hexagonal MgYAg (space group No. 189); r2SCAN; cell volume per atom: 23.4 Å3/atom [lab value: volume 23.37 Å³/atom (diffraction)]
SrVO3 (space group R-3m); MACE-MPA-0 (machine-learned potential); cell volume per atom: 12.1 Å3/atom [lab value: SrVO3 (Pm-3m): volume 11.33 Å³/atom (diffraction)]
AlAsSiS (space group P3m1); PET-MAD-S 1.6+D3(BJ) (machine-learned potential); cell volume per atom: 22.1 Å3/atom
Rb2KRhCl6 (space group P-3m1); HSE06; cell volume per atom: 34.2 Å3/atom